Calculated properties

Sc2TaC2Br (P-6m2) by r2SCAN -> volume 15 Å³ per atom
BaY2O4 (Pnma) by HSE06 -> calculated band gap 4.9 eV
Ba2La8Al2Sb2O3 (P4/mmm) by r²SCAN+rVV10 -> volume 28 Å³ per atom
Ba6Cu4Sc3InO10Se4 (Amm2), (110) surface plane by r2SCAN -> surface energy 0.8 J/m²
Mn3ZnGa4 (P4/mmm) by r2SCAN -> largest atomic moment 3.47 μB, magnetisation 0.00 T, size of the spin polarisation at Fermi level 0.00 %, lead of parallel spins over the best other order -68 meV per magnetic atom
RhTa7Nb7TcO40 (Cm) by r²SCANh -> volume 18 Å³ per atom
Ba2Ge5Si3O18 (P-6) by an estimate of Ce³⁺'s light (r²SCAN+U ΔSCF and a learned potential's force constants) -> estimated Stokes shift of Ce³⁺ 0.28 eV, estimated width of each of Ce³⁺'s two emission bands at 300 K 214 meV
MgAl3As3Te (P3m1), (11-20) surface by r²SCAN+rVV10 -> ionization potential 5.2 eV
Ti2RuO6 (Cmmm) by r2SCAN -> volume 10 Å³ per atom
AgMo2O7 (P-1), (10-1) surface plane, on: anion by r²SCAN+U -> adsorption energy of H on an anion -1.76 eV
CaZnGeO4 (Pnma), (110) surface by r2SCAN -> surface energy 1.1 J/m²
W3BC (Cmcm) by r2SCAN -> volume 12 Å³ per atom
Cu2O3 (R-3c) by HSE06 -> calculated least direct gap 2.24 eV, density 6.24 g/cm³, energy above competing phases 316 meV/atom
Co2MnSc6O12 (I41/amd), neutral point defect Va_O by r²SCAN+U+rVV10 -> change of the net moment by a vacancy 0.00 μB
HfAs2O7 (C2/c) by HSE06 -> calculated band gap 6.2 eV
Sr3Mg3Te2O12 (Ia-3d) by HSE06 -> calculated least direct gap 4.86 eV